{"compound": "Au3In2Sn4", "space_group": "Imm2", "method": "r²SCAN", "shear modulus [GPa]": 13.1, "Young modulus [GPa]": 37.2}
{"compound": "strontianite (SrCO3)", "space_group": "Pnma", "expt.": "shear modulus 31 GPa (Brillouin scattering)", "method": "r²SCAN", "shear modulus [GPa]": 33, "Young modulus [GPa]": 85}
{"compound": "BiIr2SbS2", "space_group": "P21", "method": "r2SCAN+rVV10", "shear modulus [GPa]": 92, "Young modulus [GPa]": 229}
{"compound": "Zr3C2N", "space_group": "P63/mmc", "method": "r²SCAN", "shear modulus [GPa]": 121, "Young modulus [GPa]": 309}
{"compound": "Rh5In6", "space_group": "P4/mmm", "method": "GGA-PBE", "shear modulus [GPa]": 44.5, "Young modulus [GPa]": 120}
{"compound": "Ba3InB9O18", "space_group": "P63/m", "method": "r2SCAN+rVV10", "shear modulus [GPa]": 36, "Young modulus [GPa]": 92}
{"compound": "Y2CI", "space_group": "P63/mmc", "method": "r²SCAN", "shear modulus [GPa]": 51, "Young modulus [GPa]": 124}
{"compound": "LaAgSb2", "space_group": "P4/nmm", "method": "r²SCAN", "shear modulus [GPa]": 31, "Young modulus [GPa]": 79}
{"compound": "TlCuHfTe3", "space_group": "Cmmm", "method": "r2SCAN+rVV10", "shear modulus [GPa]": 16, "Young modulus [GPa]": 43}
{"compound": "RbAgZrTe3", "space_group": "P21/m", "method": "r2SCAN+rVV10", "shear modulus [GPa]": 12, "Young modulus [GPa]": 32}
{"compound": "Tl2U2O7", "space_group": "C2/m", "method": "r²SCAN", "shear modulus [GPa]": 16, "Young modulus [GPa]": 43}
{"compound": "LuTaOs2", "space_group": "Pm-3m", "method": "r²SCAN", "shear modulus [GPa]": 118, "Young modulus [GPa]": 299}